Computed values

| formula | symmetry | system | method | result | experimental value |
|---|---|---|---|---|---|
| Ag2GeTeS2 | Imm2 | - | TASK | calculated excess of the least direct gap over the band gap in TASK 0.00 eV | - |
| intermetallic Sr₂ZnAl₃ | Cm | - | PBEsol | volume 23.9 Å³/atom | - |
| LiNbO3-type magnesium titanate | R3c | temperature: 300, mass of: Ti, mass: 163.6 | Boltzmann equation in r2SCAN, with Ti's mass set to 163.6 | share of the lattice thermal conductivity that is tunnelling between modes at 300 K by the Boltzmann equation in r2SCAN, with one element's mass changed 3.11 %; share of the heat-carrying phonons' scattering that is by four-phonon collisions at 300 K by the Boltzmann equation in r2SCAN, with one element's mass changed 4.4 %; free path beyond which half of the heat is carried at 300 K by the Boltzmann equation in r2SCAN, with one element's mass changed 71.4 nm; lattice thermal conductivity along a at 300 K by the Boltzmann equation in r2SCAN, with one element's mass changed 10.42 W/(m K); lattice thermal conductivity along b at 300 K by the Boltzmann equation in r2SCAN, with one element's mass changed 10.42 W/(m K); lattice thermal conductivity along c at 300 K by the Boltzmann equation in r2SCAN, with one element's mass changed 11.60 W/(m K) | - |
| intermetallic LuPtSn | P6̄2m | - | r2SCAN | phonon-limited resistivity at 300 K along the best direction in r2SCAN 18.65 μΩ cm | - |
| yttrium silver oxide (YAgO₂) | P6₃/mmc | - | HSEsol | electronic permittivity 4.31; lowest optical vibration at Γ 31 cm⁻¹; highest vibration at Γ, with the longitudinal shift 673 cm⁻¹ | - |
| LaZn4 | Cmcm | - | r2SCAN | London penetration depth without defects in r2SCAN, with any correction for spin-orbit coupling 63 nm; coherence length without defects in r2SCAN, with any correction for spin-orbit coupling 428 nm; product of λ and the phonons' mean square energy 87 meV²; logarithmic mean energy of the phonons that couple in r2SCAN, with any correction for spin-orbit coupling 10.3 meV | - |
| wurtzite BP | P63mc | - | HSE06 | calculated least direct gap 3.62 eV | BP (F-43m): smallest direct gap 4.25 eV (film, photo- and electroreflectance) |
| strontium gold oxide (SrAu₂O₄) | I4₁/a | - | HSE06 | calculated least direct gap 3.27 eV; calculated band gap with spin-orbit coupling 3.14 eV | - |
| KLiP₂O₆ | C2/c | - | r2SCAN | formation energy -2.46 eV/atom | - |
| lithium cadmium germanide (LiCdGe) | P6̄m2 | - | r2SCAN | formation energy -0.22 eV/atom | - |
| arsenic triselenide (As₂Se₃) | C2/m | - | r2SCAN | electron-phonon coupling λ with 0.1 holes per atom in r2SCAN 0.53; logarithmic mean energy of the phonons that couple with 0.1 holes per atom in r2SCAN 8.7 meV; superconducting temperature by anisotropic theory with 0.1 holes per atom in r2SCAN 1.5 K; superconducting temperature with 0.1 holes per atom in r2SCAN 1.3 K | - |
| AgCuHgSiS₄ | Pc | - | r2SCAN+rVV10 | density 5.36 g/cm³; energy above competing phases -3 meV/atom; cohesive energy 3.60 eV/atom | - |